Calculated properties

| Compound | Space group | Case | experimental value | Functional | Remark | Result |
|---|---|---|---|---|---|---|
| L12 Fe3Ga | Pm-3m | - | Fe3Ga (Fm-3m): ordered moment 1.7 μB (for Fe) | PBEsol | - | density of states within about 0.2 eV of the Fermi level 0.560 states/eV per atom; mean Fermi velocity 2.665 10⁵ m/s; spin polarisation near the Fermi level -5.02 %; largest spin moment on one atom 2.307 μB |
| palladium telluride (PdTe) | F-43m | - | - | MS2 | - | density of states within about 0.2 eV of the Fermi level 0.777 states/eV per atom; mean Fermi velocity 7.695 10⁵ m/s; energy relative to the P63/mmc structure 291.6 meV/atom |
| ZrPt3Ge4 | Pm | on the lattice of ZrNi3Ge4 | - | PBEsol | - | density of states within about 0.2 eV of the Fermi level 0.358 states/eV per atom |
| zirconium scandium boride (ZrScB4) | P6/mmm | - | - | LDA | - | density of states within about 0.2 eV of the Fermi level 0.237 states/eV per atom |
| CuO | P42/mmc | +4.5% shear strain between [001] and [100] | - | r²SCAN | - | density of states within about 0.2 eV of the Fermi level 0.539 states/eV per atom; mean Fermi velocity 3.047 10⁵ m/s; energy relative to the unstrained cell 0.530 meV/atom; shear stress 0.409 GPa |
| intermetallic Zn7Cu | Fmmm | - | - | LDA | doubtful: the k-mesh, or the interpolation on it, may be too coarse | density of states within about 0.2 eV of the Fermi level 0.311 states/eV per atom |
| intermetallic Ta4V5 | P-3m1 | keeping the Ta4Nb5 lattice | - | LDA | - | density of states within about 0.2 eV of the Fermi level 2.011 states/eV per atom; largest spin moment on one atom 0.000 μB |
| CaGa2 | P6/mmm | - | - | r²SCAN | doubtful: it relaxed to a cell whose proportions differ from the given one's by over 8% | density of states within about 0.2 eV of the Fermi level 0.433 states/eV per atom; mean Fermi velocity 6.007 10⁵ m/s |